{"compound": "L10 NiPt", "space_group": "P4/mmm", "method": "DFT-r2SCAN", "net magnetic moment [μB/atom]": 0.6, "experiment": "Ni0.5Pt0.5 (alloy, Fm-3m): saturation moment per atom 0.22 μB (average moment per atom)"}
{"compound": "triclinic As₄S₃O", "space_group": "P1, No. 1", "method": "rVV10", "mean distance from O to its 2 nearest neighbours [Å]": 1.889}
{"compound": "Td-WSe2", "space_group": "Pmn21", "method": "HISS", "remark": "doubtful: it includes the strain energy of another functional's geometry", "energy relative to the trigonal prismatic (2H) structure [meV/atom]": 105.9}
{"compound": "tetragonal TiMo₅Ir₂", "space_group": "P4̄m2, No. 115", "method": "DFT-HSE06", "density of states within about 0.2 eV of the Fermi level [states/eV per atom]": 0.632}
{"compound": "tetragonal FeCo₂Pt", "space_group": "P4/mmm, No. 123", "method": "DFT-r2SCAN", "volume [Å³/atom]": 12}
{"compound": "Cd2HgSTe2", "space_group": "I-4m2", "method": "Stillinger-Weber (force field)", "volume [Å³/atom]": 31}
{"compound": "GaAlN2", "space_group": "R-3m", "system": "+2.25% uniaxial strain along [0001]", "method": "DFT-HSE06", "computed band gap [eV]": 3.1}
{"compound": "SnHg4Se5", "space_group": "I-4", "method": "AM05", "remark": "doubtful: it includes the strain energy of another functional's geometry", "formation energy [eV/atom]": -0.2}
{"compound": "orthorhombic ScNbO₄", "space_group": "Pnc2, No. 30", "method": "DFT-r2SCAN", "volume [Å³/atom]": 12}
{"compound": "monoclinic ordered Sn₀.₅Ge₀.₅Se₂", "space_group": "C2/m, No. 12", "system": "+0.75% biaxial strain in the (100) plane", "method": "optB88-vdW", "lowest optical phonon at the zone centre (negative if imaginary) [cm⁻¹]": 57.53}
{"compound": "scheelite-type YVO4", "space_group": "I41/a", "method": "DFT-r2SCAN", "volume [Å³/atom]": 12, "experiment": "YVO4 (I41/amd): volume 13.28 Å³/atom (diffraction)"}
{"compound": "C11b Cr2Al", "space_group": "I4/mmm", "system": "+1.6% biaxial strain in the (110) plane, other dimensions held", "method": "HISS", "remark": "without LO-TO splitting", "highest zone-center phonon frequency [cm-1]": 447}